Simulation summary

HSE06+D3 predicts that monoclinic Cu$_{2}$GeS$_{3}$ has a computed direct gap E$_{g}$^dir of 1.51 eV. Experimentally, it has a band gap of 1.59 eV (exciton photoluminescence).

vdW-DF3-opt2 gives C54 TiSi$_{2}$ an aggregate shear modulus of 114 GPa, a polycrystalline elastic modulus E of 270 GPa, an isotropic Poisson's ratio of 0.188, a c$_{11}$ of 312 GPa, a c$_{12}$ of 28.4 GPa and a c$_{13}$ of 85.1 GPa. Experimentally, TiSi2 (Fddd) has a shear modulus of 116.9 GPa (single crystal, Hill average of Nakamura's measured elastic constants), a Young's modulus of 255.6 GPa (orthorhombic) and a Poisson's ratio of 0.24.

HSEsol gives distorted rutile MoO$_{2}$ a ΔE$_{f}$ of -2.0 eV atom⁻¹. Experimentally, MoO2 (P21/c) has a formation enthalpy of -588.9 kJ/mol (298 K).

MS2 gives RuO2 [Pa-3] a volume per atom of 9 Å3/atom. When RuO2 (P42/mnm) is measured, the volume is 10.46 Å³/atom (diffraction).

B3LYP predicts that orthorhombic CaGeO$_{3}$ perovskite has a computed bandgap of 3.9 eV.

PBE gives Nd$_{10}$OSe$_{14}$ [No. 142] a ΔE$_{f}$ of -2.0 eV atom⁻¹.

HLE17 predicts that carobbiite (KF) (structure from r2SCAN relaxation) has a computed bandgap of 8.3 eV. In the lab, it shows a band gap of 10.5 eV.

LAK predicts that kagome Fe$_{3}$Sn$_{2}$ has a spin moment per Fe atom of 2.97 Bohr magnetons. When it is measured, the ordered moment is 2.02 μB (rhombohedral, for Fe, 4.2 K).

vdW-DF2 predicts that beryl (Be$_{3}$Al$_{2}$Si$_{6}$O$_{18}$) has a ΔE$_{f}$ of -3.0 eV atom⁻¹. In the lab, Be3Al2Si6O18 (P6/mcc) shows a formation enthalpy of -9007 kJ/mol (beryl, 298 K).

HSEsol predicts that perovskite NdGaO$_{3}$ has a highest phonon frequency as q → 0 including the nonanalytic term of 721 1/cm.

BLYP predicts that filled skutterudite PrFe$_{4}$P$_{12}$ (remark: 4f moments left out) has a magnetization M of 0.0 μB per atom.

r2SCAN gives KNb$_{3}$O$_{8}$ [No. 63] a volume per atom of 15 Å3/atom. Experimentally, KNb3O8 (Cmcm) has a volume of 14.91 Å³/atom (diffraction).

B3LYP predicts that rock-salt CaO [Fm-3m] has a c$_{33}$ of 210 GPa, a c$_{44}$ of 80.9 GPa and a c$_{66}$ of 80.9 GPa. In the lab, it shows a C44 of 80.6 GPa (cubic).

r²SCAN+D4 predicts that TiNiSb [F-43m] has a spin moment per Ti atom of 0.43 Bohr magnetons.

r²SCAN0 predicts that KSb$_{5}$S$_{8}$ [No. 7] has a volume per atom of 27 Å3/atom.

HSEsol predicts that Ba4Cu3Ge20 [Pm-3n] has a ΔE$_{f}$ of -0.3 eV atom⁻¹.

r²SCANh gives chalcopyrite CdSnAs$_{2}$ a cell length a of 6.127 Å and a c of 11.985 Å. In the lab, it shows a = 6.093, c = 11.936 Å (chalcopyrite, 300 K).

HSE06 gives BaEr$_{2}$ZnO$_{5}$ [No. 62] (remark: 4f levels left out) a computed direct gap E$_{g}$^dir of 4.72 eV.

HSEsol gives PbO [P4/nmm] a cell length a of 3.935 Å and a c of 5.220 Å. As measured, PbO (P4/nmm) has a = 3.986, c = 5.011 Å (litharge).

r2SCAN predicts that NiAs-type PtPb has a cell length a of 4.320 Å and a c of 5.522 Å. Experiment gives it a = 4.258, c = 5.467 Å (anti-NiAs type, 298 K).

optB88-vdW predicts that Ag$_{7}$PbP$_{3}$S$_{12}$ [No. 14] has a volume per atom of 22 Å3/atom. Experiment gives it a volume of 21.37 Å³/atom (293 K, diffraction).

vdW-DF-cx predicts that cubic BaF$_{2}$ [No. 225] has a cell length a of 6.171 Å. Experiment gives it a = 6.199 Å (fluorite).

B3LYP gives bowieite (Rh$_{2}$S$_{3}$) a cell length a of 8.626 Å, a unit cell dimension b of 6.079 Å and a c of 6.253 Å. Experimentally, it has a = 8.462, b = 5.985, c = 6.138 Å (diffraction, on the paper's own axes).

LDA gives filled skutterudite CeOs$_{4}$P$_{12}$ an aggregate shear modulus of 128 GPa, a polycrystalline elastic modulus E of 315 GPa, an isotropic Poisson's ratio of 0.234, a c$_{11}$ of 375 GPa, a c$_{12}$ of 108 GPa and a c$_{13}$ of 108 GPa.

optB88-vdW gives orthorhombic CoP a ΔE$_{f}$ of -0.6 eV atom⁻¹. Experiment gives CoP (Pnma) a formation enthalpy of -30 kcal/mol (orthorhombic, 298 K).

BEEF-vdW predicts that La$_{2}$ZrS$_{5}$ [No. 62] has a volume per atom of 22 Å3/atom. In the lab, it shows a volume of 21.71 Å³/atom (100 K, diffraction).

vdW-DF3-opt2 predicts that sphalerite-type CdSe has a compression modulus of 49 GPa. Measurements on CdSe (P63mc) find a bulk modulus of 53 GPa.

SCAN gives scheelite HfGeO$_{4}$ a compression modulus of 245 GPa. In experiments on it, the bulk modulus is 242 GPa.

revPBE+D3 gives PrPt2 [Fd-3m] a ΔE$_{f}$ of -1.0 eV atom⁻¹.

B3LYP predicts that α-InCl [P213] (remark: it relaxed far from the starting structure) has a ΔE$_{f}$ of -1.1 eV atom⁻¹. Experimentally, InCl (P213) has a formation enthalpy of -186.2 kJ/mol (cubic, 298 K).

PBE gives NaB$_{15}$ [No. 74] a unit cell dimension b of 10.297 Å and a c of 8.415 Å. Measurements on NaB15 (Imma) find a = 5.847, b = 10.298, c = 8.415 Å (diffraction, on the paper's own axes).

r2SCAN predicts that Sr$_{4}$V$_{2}$O$_{4}$(Se$_{2}$O$_{5}$)(SeO$_{3}$)$_{4}$ [No. 43] has a binding energy per atom relative to free atoms of 4.69 eV atom⁻¹.